Crystal  Symmetry  Case  Functional  Remark  Result  experiment
NaI  Fm-3m  -1.5% uniaxial strain along [111]  r²SCAN  doubtful: differences from other cells or methods may come from unequal k-meshes, smearings or other settings  lowest optical phonon at the zone centre (negative if imaginary) 113.9 cm⁻¹  -
thallium tantalum selenide (TlTaSe₄)  P6̄m2, No. 187  -  r2SCAN+D3(BJ)  -  density 8.022 g/cm³; mean distance to the nearest neighbour 2.706 Å; lattice constant a 3.564 Å; lattice constant c 13.19 Å; mean distance from the Tl site to its 6 nearest neighbours 2.789 Å  -
δ-WN  P-6m2  +2% biaxial strain in the (0001) plane, other dimensions held  PET-MAD-S 1.6 (machine-learned potential)  -  energy relative to the unstrained cell 17.75 meV/atom; mean in-plane stress, positive in tension 13.24 GPa  -
lithium vanadium zinc oxide (LiV₂ZnO₆)  R3, No. 146  -  r²SCAN  -  largest spin moment on one atom 0.850 μB  -
bismuth niobate (BiNbO₄)  Cmmm, No. 65  -  GGA-PBE  -  volume 14.6 Å³/atom  BiNbO4 (P-1): volume 13.55 Å³/atom (diffraction)
sodium lead iodide (NaPbI₃)  Pm3̄m, No. 221  -  PET-OMat-S (machine-learned potential)  -  energy of formation -0.81 eV/atom  -
Nb₃W₃C₂N₄  Cm, No. 8  -  SevenNet-0 (machine-learned potential)  -  shear modulus (Hill average) 52.21 GPa; Young's modulus (Hill average) 144.8 GPa; Poisson's ratio (Hill average) 0.387; longitudinal speed of sound in a polycrystal 4.928 km/s; transverse speed of sound in a polycrystal 2.119 km/s; elastic Debye temperature 322.1 K  -
CdI2-type platinum diselenide  -  -  rev-vdW-DF2  without LO-TO splitting  top optical phonon 218 cm-1  -
SiGe  P3̄m1, No. 164  uniaxial strain ε = -1.5% along [0001]  B3LYP  -  theoretical smallest direct gap 1.667 eV  -
Ca₂Sc₂CAs₂  P6̄m2, No. 187  -  r²SCAN  doubtful: so small a gap may close between the k-points  theoretical band gap 0.04 eV  -
TiSiC2  P3m1  +2% biaxial strain in the (0001) plane, other dimensions held  HSE  -  theoretical smallest direct gap 2.270 eV  -
bismuth arsenide (BiAs)  R3m, No. 160  -  GGA-PBEsol  without LO-TO splitting  top optical phonon 147 cm-1  -